crystal  symmetry  system  method  remark  result  expt.
Ag2HgGeSe4  I-42m  -  DFT-r2SCAN  -  incompressibility 49 GPa  -
FePd6Au  P4/mmm  -  DFT-r2SCAN  -  ΔEf -0.12 eV atom⁻¹  -
Cu2CrTe3  C2/m  -  DFT-r2SCAN  -  atomic volume 23.5 Å^3/atom  -
TiCrC2  P63/mmc  -  r2SCAN+DMFT at 600 K with a fixed double counting, paramagnetic  -  DMFT spectral gap in the paramagnetic state 0.0 eV; mass enhancement m*/m from DFT+DMFT 1.12; electronic specific heat coefficient γ per formula unit from dynamical mean-field theory 1.0 mJ/(mol K²); maximum instantaneous local moment along a single axis (DMFT) 1.85 μ_B; largest screened local moment along one axis from paramagnetic DMFT 0.07 μ_B  -
ScRh2Si2  I4/mmm  (104) surface  DFT-r2SCAN  -  surface energy γ 1.80 J/m2  -
Pd6Zn2B  Fm-3m  -  derived from r2SCAN and from the RPA on formation and cohesion (on r2SCAN's orbitals)  -  volumetric heat of formation (RPA, exothermic positive) 5.06 kJ/cm³  -
V-phase Ti4Ni4Si7  -  (321) slab, without spin polarization  DFT-r2SCAN  -  surface energy γ 2.13 J/m2  -
Ca3MoO6  R-3  (11-20) slab  DFT-r2SCAN  -  surface energy γ 0.95 J/m2  -
Cs2(N3)Cl  P4/mbm  -  r2SCAN+rVV10  -  magnetization M 0.00 Bohr magnetons per atom  -
PbZrO4  I41/a  -  AFQMC on cohesion (against r2SCAN)  -  AFQMC correction to E_coh 0.19 eV atom⁻¹  -
Li4ZrNbTe2O12  P1  (110) slab  DFT-r2SCAN  perhaps lowered by a distortion  surface energy γ 0.69 J/m2  -
SrCeH4  P4/mmm  -  DFT-r2SCAN  -  ΔEf -0.63 eV atom⁻¹  -
Ca4Al6O12Te  I-43m  -  DFT-HSE06  -  theoretical bandgap 4.19 eV  -
Fe9O10  P-1  -  r2SCAN+U+rVV10  -  theoretical Eg^dir 1.29 eV  -
ε1-copper germanide  Pmmn  -  DFT-r2SCAN  -  G 52 GPa; Young's modulus 139 GPa  -
Tl2SnAs2S6  P-3  -  r2SCAN+rVV10  -  theoretical bandgap 1.25 eV  band gap 1.68 eV (powder, diffuse reflectance)
BaPtGe  P213  -  DFT-r2SCAN  -  magnetization M 0.00 Bohr magnetons per atom  -
LiNiPO4  Pnma  -  r2SCAN+U  -  ΔEf -2.26 eV atom⁻¹  -
CaSnF6  Fm-3m  -  DFT-r2SCAN  -  crystal density 3.03 g/cc; ΔE vs. competing phases -88 meV/atom; cohesive energy Ec 4.65 eV atom⁻¹  -
Ga2Si2O7  C2/c  -  derived from G0W0@HSE06  -  ΔEg (G₀W₀ − HSE06) 1.82 eV  -
HfTi3N4  Cmmm  double counting: fixed, bands: pbesol, kelvin: 600  PBEsol+DMFT at 600 K with a fixed double counting, paramagnetic  -  DMFT spectral gap in the paramagnetic state 0.0 eV; mass enhancement m*/m from DFT+DMFT 1.21; electronic specific heat coefficient γ per formula unit from dynamical mean-field theory 9.5 mJ/(mol K²); largest screened local moment along one axis from paramagnetic DMFT 0.14 μ_B; maximum instantaneous local moment along a single axis (DMFT) 1.464 μ_B  -
Sr2CuSeO6  C2/m  -  DFT-HSE06  -  theoretical bandgap 2.37 eV  -
thiospinel magnesium thiochromite  -  -  DFT-r2SCAN  -  G 36 GPa; Young's modulus 95 GPa  -
Ba2MnTeO6  Fm-3m  -  DFT-HSE06  -  magnetization M 0.00 Bohr magnetons per atom  -
cesium hexafluoroarsenate  R-3  -  DFT-HSE06  -  theoretical bandgap 8.36 eV  -
Sr3SnI2  Immm  -  DFT-r2SCAN  -  crystal density 4.30 g/cc; ΔE vs. competing phases 21 meV/atom; cohesive energy Ec 3.20 eV atom⁻¹  -
CaRh4Si3  P4/mmm  -  DFT-r2SCAN  -  theoretical bandgap 0.00 eV  -
Mg3Hg  P63/mmc  -  DFT-r2SCAN  -  crystal density 5.29 g/cc; ΔE vs. competing phases 27 meV/atom; cohesive energy Ec 1.55 eV atom⁻¹; N(EF) 0.25 per eV per atom  -
MgZr3O  Cmcm  -  DFT-r2SCAN  -  ΔEf -1.14 eV atom⁻¹  -
Zn2TiON2  P21  -  DFT-HSE06  -  B (HSE06) 152.2 GPa; elastic shear modulus μ at the HSE06 level 58 GPa; HSE06 Young's modulus 154 GPa  -
Hf2NiAs  P21/m  -  DFT-r2SCAN  -  atomic volume 17.0 Å^3/atom  -
La3Pd4Zn4  Immm  (011) surface  DFT-r2SCAN  -  surface energy γ 1.00 J/m2  -